Simulation summary

Within HSE06+D3, ordered BCl1.5I1.5 (P-6) (at 1 GPa) (remark: without LO-TO splitting) is found to have an ω_max(Γ) of 949 cm-1. Experimentally, Si0.5Ge0.5 (diamond-type random alloy, Fd-3m) has a highest zone-centre phonon of 490 cm⁻¹ (film, 300 K, Raman scattering). ordered Si0.5Ge0.5 (C2/m) (at 2 GPa) was studied in r²SCAN (remark: without LO-TO splitting), where its ω_max(Γ) equals 503 cm-1. Within HSE06, Fe4ZrSi3 (P4/mmm) (remark: without LO-TO splitting) is found to have an ω_max(Γ) of 478 cm-1. ordered Mo0.75W0.25N (P-6m2) (ε = +1.6% along [11-20], all other strain components zero) was studied in PET-OMat-S (machine-learned potential) (remark: without LO-TO splitting), where its ω_max(Γ) equals 588 cm-1. zirconium monotelluride (ZrTe) (P4/nmm) (+2.4% equibiaxial strain in (001), other strain components zero) was studied in LDA (remark: without LO-TO splitting), where its ω_max(Γ) equals 182 cm-1. Within PBEsol, InGaAl2N4 (R3m) (remark: without LO-TO splitting) is found to have an ω_max(Γ) of 766 cm-1. BaBeAsH (P3m1) was studied in PBEsol (remark: without LO-TO splitting), where its ω_max(Γ) equals 1480 cm-1. Within SevenNet-0+D3(BJ) (machine-learned potential), GaSeI (P2_1/m) (remark: without LO-TO splitting) is found to have an ω_max(Γ) of 266 cm-1. ZnPbF6 (R-3) (+3% uniaxial strain along [1-100]) was studied in PBE0+SOC (remark: without LO-TO splitting), where its ω_max(Γ) equals 588 cm-1. Within r²SCAN, Mg2Cu3As (R-3m) (remark: without LO-TO splitting) is found to have an ω_max(Γ) of 287 cm-1. Within PBEsol, ordered Al0.25In0.75N (Pm-3m) (remark: without LO-TO splitting) is found to have an ω_max(Γ) of 540 cm-1. Ti5Cu (Cmmm) was studied in HSE06 (remark: without LO-TO splitting), where its ω_max(Γ) equals 291 cm-1.